{"compound": "TaNbO5", "space_group": "P2/m", "system": "+0.5% biaxial strain in the (100) plane", "method": "r2SCAN meta-GGA", "remark": "doubtful", "mean electron effective mass [electron masses]": 0.70}
{"compound": "LaYSc2O6 (lanthanum yttrium scandium oxide)", "space_group": "No. 8", "system": "uniaxially strained by +2.25% along [100], zero transverse strain", "method": "DFT-LDA", "mean electron effective mass [electron masses]": 1.42}
{"compound": "La2Sn2O7 (lanthanum tin oxide)", "space_group": "No. 227", "system": "under biaxial strain of -4.5% in the (001) plane, other dimensions fixed", "method": "DFT (PBEsol)", "mean electron effective mass [electron masses]": 0.39}
{"compound": "LiBiSe2", "space_group": "P4mm", "method": "r2SCAN meta-GGA", "remark": "doubtful", "mean electron effective mass [electron masses]": 0.15}
{"compound": "Cl3 Nb1 O1", "space_group": "No. 136", "system": "at 1.5 GPa", "method": "r2SCAN+rVV10", "mean electron effective mass [electron masses]": 1.05}
{"compound": "YInGaN3 (yttrium indium gallium nitride)", "space_group": "No. 12", "method": "LAK", "mean electron effective mass [electron masses]": 0.16}
{"compound": "Y3Ga4N7 (yttrium gallium nitride)", "space_group": "No. 12", "method": "r2SCAN meta-GGA", "remark": "doubtful", "mean electron effective mass [electron masses]": 0.23}
{"compound": "elpasolite K2NaAlF6", "system": "under biaxial strain of +2% in the (111) plane, other dimensions fixed", "method": "DFT (PBEsol)", "mean electron effective mass [electron masses]": 0.54}
{"compound": "Ag2O3 (silver oxide)", "space_group": "No. 43", "system": "+1.6% [001] uniaxial strain", "method": "DFT (PBE)", "mean electron effective mass [electron masses]": 1.04}
{"compound": "Al4 S1 Se1 Te2", "space_group": "No. 157", "method": "DFT-LDA", "mean electron effective mass [electron masses]": 0.51}
{"compound": "cubic BaTiO3", "space_group": "No. 221", "system": "under biaxial strain of +3% in the (001) plane", "experimental value": "BaTiO3 (P4mm): electron mass = 6.5 m_e (n-type)", "method": "DFT (PBEsol)", "mean electron effective mass [electron masses]": 0.61}
{"compound": "B2 N1 P1", "space_group": "No. 156", "method": "DFT (PBEsol)", "mean electron effective mass [electron masses]": 0.41}
{"compound": "Al1 As2 In2 P1", "space_group": "No. 44", "system": "shear strain of +1.5% between the [010] and [001] directions", "method": "rev-vdW-DF2", "remark": "doubtful: the gap is so narrow that the bands may be inverted", "mean electron effective mass [electron masses]": 0.03}
{"compound": "SnPtS4 (tin platinum sulfide)", "space_group": "No. 12", "method": "r2SCAN+rVV10", "mean electron effective mass [electron masses]": 0.44}
{"compound": "K2TaNbO6", "space_group": "Fm-3m", "method": "WC", "mean electron effective mass [electron masses]": 0.39}
{"compound": "ZrSSe", "system": "sheet", "method": "r2SCAN meta-GGA", "mean electron effective mass [electron masses]": 1.41}
{"compound": "CdGa2S4 (cadmium gallium sulfide)", "space_group": "No. 227", "system": "+2.4% [001] uniaxial strain", "experimental value": "unstrained CdGa2S4 (I-4): electron mass = 0.19 m_e (single crystal, in the basal plane, 10 K, analysis of measured exciton spectra)", "method": "mBJ", "mean electron effective mass [electron masses]": 0.49}
{"compound": "Sc3AlN4 (scandium aluminum nitride)", "space_group": "No. 8", "method": "DFT (PBEsol)", "remark": "doubtful: it relaxed to a cell whose proportions differ from the given one's by over 8%", "mean electron effective mass [electron masses]": 0.44}
{"compound": "Al2InGa3As6 (aluminum indium gallium arsenide)", "space_group": "No. 157", "method": "r2SCAN meta-GGA", "mean electron effective mass [electron masses]": 0.08}
{"compound": "LaYO3", "space_group": "P3m1", "method": "DFT (PBE)", "mean electron effective mass [electron masses]": 1.02}
{"compound": "WMoS4 (tungsten molybdenum sulfide)", "system": "nanosheet, in-plane uniaxial ε = +1.5%, ⊥ shortest lattice translation, other dimensions kept constant", "method": "DFT (PBEsol)", "mean electron effective mass [electron masses]": 0.38}
{"compound": "ZnSnO3 (zinc tin oxide)", "space_group": "No. 155", "method": "PBE+D3", "mean electron effective mass [electron masses]": 0.17}
{"compound": "Cd1 Se1 Te1 Zn1", "space_group": "No. 6", "method": "DFT (PBE)", "mean electron effective mass [electron masses]": 0.07}
{"compound": "K5NaS3 (potassium sodium sulfide)", "space_group": "No. 189", "method": "DFT (PBE)", "mean electron effective mass [electron masses]": 0.32}
{"compound": "O4 Si1 Sn1", "space_group": "No. 12", "system": "under biaxial strain of +2% in the (100) plane", "method": "DFT (PBEsol)", "mean electron effective mass [electron masses]": 0.56}
{"compound": "Al3 As1 P2", "space_group": "No. 156", "system": "under biaxial strain of +2.4% in the (0001) plane, other dimensions fixed", "method": "DFT (PBE)", "mean electron effective mass [electron masses]": 0.34}
{"compound": "Ge4 S1 Se7", "space_group": "No. 5", "system": "under biaxial strain of +0.5% in the (010) plane", "method": "r2SCAN meta-GGA", "mean electron effective mass [electron masses]": 1.40}
{"compound": "cotunnite-type SrH2", "system": "under biaxial strain of -2.4% in the (001) plane", "method": "TPSS", "mean electron effective mass [electron masses]": 0.59}
{"compound": "ScInN2 (scandium indium nitride)", "space_group": "No. 25", "method": "SCAN", "mean electron effective mass [electron masses]": 0.29}
{"compound": "O2 Si1", "space_group": "No. 33", "experimental value": "O2 Si1 (amorphous): electron mass = 0.5 m_e (film, tunnelling effective mass, thermally grown thin oxide, Fowler-Nordheim tunnelling)", "method": "DFT (PBEsol)", "mean electron effective mass [electron masses]": 0.54}
{"compound": "Bi3 Ge1 Sb1 Te7", "space_group": "No. 156", "system": "-2.4% [11-20] uniaxial strain", "method": "rev-vdW-DF2", "remark": "doubtful: the gap is so narrow that the bands may be inverted", "mean electron effective mass [electron masses]": 0.11}
{"compound": "Ge1 Hf2 N4", "space_group": "No. 11", "method": "AM05", "mean electron effective mass [electron masses]": 0.43}